First-principles data

DFT-r2SCAN gives Re$_{2}$S$_{2}$TeSe [No. 44] (1/1 SL) a volume of 20.4 Å³ per atom.
DFT-r2SCAN predicts that Zr2PtCo3Si2Ge2 [Pm] (2 + 2 superlattice) has a volume of 14.4 Å³ per atom.
DFT-PBEsol gives BiLi$_{2}$Sr$_{2}$SbTe$_{6}$ [No. 2] (2/2 SL) a volume of 31.3 Å³ per atom.
PET-MAD-S 1.6 (machine-learned potential) gives NbAsP [No. 10] (1/1 SL) a volume of 17.3 Å³ per atom.
PET-OMAD-S (machine-learned potential) predicts that CsSbS$_{2}$ [No. 160] has a volume of 28.2 Å³ per atom. As measured, CsSbS2 (P21/c) has a volume of 32.64 Å³/atom (diffraction).
DFT-r2SCAN gives Hf4C [Pm-3m] (remark: doubtful) a volume of 18.8 Å³ per atom.
DFT-PBEsol gives Ba2Ag2In [Immm] a volume of 29.8 Å³ per atom.
DFT-PBEsol gives Gd2VAsO8 [I-4m2] (1 + 1 superlattice) a volume of 13.5 Å³ per atom.
SOGGA gives Ru$_{3}$V [No. 221] a volume of 13.2 Å³ per atom.
DFT-HSE06 predicts that CdPb$_{2}$S$_{3}$ [No. 71] has a volume of 24.5 Å³ per atom.
DFT-r2SCAN predicts that YNi2SiGe [Pma2] (2 + 2 superlattice) has a volume of 15.2 Å³ per atom.
DFT-r2SCAN predicts that A15 W$_{3}$Si has a volume of 14.8 Å³ per atom.